DFT results

## copper oxide Cu₄O₃ in I4₁/amd
r²SCAN+U results
heat of formation: -0.7 eV/atom

## MnP-type nickel monosilicide in Pnma
DFT-PBEsol results
heat of formation: -0.6 eV/atom
expt.: formation enthalpy = -86.3 kJ/mol

## Pb3TiO5 in P21
HSEsol results
magnetization M: 0.0 μB per atom

## Ti₄CO in Imma
DFT-r2SCAN results
bulk modulus: 169 GPa

## ZnInSbTe in R3m
r²SCAN+rVV10 results
lattice contribution to the thermal conductivity at 300 K, maximized over direction (Boltzmann equation, r2SCAN functional): 7.76 W/(m K)

## Cu2S3 in Fdd2, (100) surface
r²SCAN+rVV10 results
γ_surf: 0.4 J/m2

## bismuthinite (bismuth sulphide) in Pnma, spin-unpolarized
r²SCAN+rVV10 results
mass per unit volume: 6.36 g/cm^3
cohesive energy: 3.28 eV/atom
expt.: Bi2S3 (Pnma): cohesive energy = 1393.7 kJ/mol (298 K, standard enthalpy of atomisation); Bi2S3 (orthorhombic, Pnma): density = 6.78 g/cm³ (298 K)

## cadmium zinc selenide Cd₂ZnSe₃ in Cmc2₁, temperature: 300
Boltzmann equation in r²SCAN+rVV10 results
average lattice thermal conductivity at 300 K from the Boltzmann transport equation with r2SCAN: 4.49 W/(m K)
r2SCAN BTE phonon thermal conductivity κ_ph in the direction of poorest heat conduction at 300 K: 4.30 W/(m K)
κ_ph anisotropy ratio (max/min, 300 K, r2SCAN-BTE): 1.08
mean fractional phonon linewidth at T = 300 K from r²SCAN Boltzmann transport calculations: 2.30 %
fraction of the phonon thermal conductivity carried by interband tunneling at 300 K (r2SCAN BTE): 2.50 %
expt.: Cd2ZnSe3 (alloy, P63mc): thermal conductivity = 2.449 W/(m K) (295 K, photopyroelectric diffusivity and effusivity)

## AsS2 in C2/m
r²SCAN+rVV10 results
magnetization M: 0.0 μB per atom

## sodium cadmium chloride Na₃Cd₂Cl₇ in Cmc2₁
DFT-HSE06 results
calculated lowest direct bandgap: 4.56 eV
calculated band gap in the presence of spin-orbit coupling: 4.55 eV

## In₂AsP in P-4m2
strained cells' levels (r²SCAN, without spin-orbit coupling) results
hole deformation potential: 2.3 eV

## InGeTe in R-3m
DFT-r2SCAN results
bulk modulus: 21 GPa

## orthorhombic magnesium silicon nitride
derived from AMSET without the carriers' screening of phonons (r²SCAN's bands fitted to HSE06's, with spin-orbit coupling), and from the phonons' Boltzmann equation (r²SCAN) results
figure of merit zT at 600 K and optimal electron doping, with κ_l scaled from its 300 K value: 0.0057

## titanium tantalum nitride Ti₄TaN₄ in I4/m
DFT-r2SCAN results
shear elastic modulus: 160 GPa
Young's modulus of elasticity: 401 GPa

## NbTe₄Br in P-1
DFT-HSE06 results
magnetization M: 0.0 μB per atom

## Cu2Mg(PO4)2 in P-1, temperature: 300
DFT-HSE06 results
four-phonon scattering fraction for heat-carrying phonons at 300 K (BTE, HSE06): 16.0 %
cutoff MFP giving half of the total lattice thermal conductivity at 300 K by the BTE with the HSE06 hybrid functional: 31.8 nm

## In₄SbAs₃ in P-43m
DFT-HSE06 results
calculated lowest direct bandgap: 0.21 eV
calculated band gap in the presence of spin-orbit coupling: 0.00 eV

## beryllium cadmium tin phosphide BeCdSn₂P₄ in I-4, (123) surface
r²SCAN+rVV10 results
remark: may be polar
γ_surf: 1.0 J/m2

## (01-11)-oriented trigonal strontium digermanide surface
DFT-r2SCAN results
γ_surf: 0.6 J/m2

## barium indium aluminum telluride BaInAlTe₄ in P4/nbm
DD-r²SCANH with spin-orbit coupling results
minimum direct energy gap less the fundamental gap with the dielectric-dependent hybrid DD-r²SCANH: 0.14 eV

## silver indium gallium sulfide Ag₂InGaS₄ in I-4
derived from AMSET without the carriers' screening of phonons (r²SCAN's bands fitted to HSE06's, with spin-orbit coupling), and from the phonons' Boltzmann equation (r²SCAN+rVV10) results
ZT_max (p-type, T = 600 K, κ_ph scaled from 300 K): 0.9

## magnesium platinum oxide Mg₂Pt₃O₈ in P6₃mc, temperature: 300
Boltzmann equation in r²SCAN results
r2SCAN direction-averaged lattice thermal conductivity κ_L at 300 K: 17.99 W/(m K)
r2SCAN BTE phonon thermal conductivity κ_ph in the direction of poorest heat conduction at 300 K: 7.77 W/(m K)
κ_ph anisotropy ratio (max/min, 300 K, r2SCAN-BTE): 2.97
mode-averaged phonon linewidth normalized by frequency at 300 K with the r2SCAN meta-GGA: 0.9 %
fraction of the phonon thermal conductivity carried by interband tunneling at 300 K (r2SCAN BTE): 1.82 %

## Sc₃NbPd₁₂ intermetallic in P4/mmm
DFT-r2SCAN results
magnetization M: 0.0 μB per atom

## scandium digermanide (ScGe₂) in Cmcm, (010) surface
DFT-r2SCAN results
γ_surf: 1.3 J/m2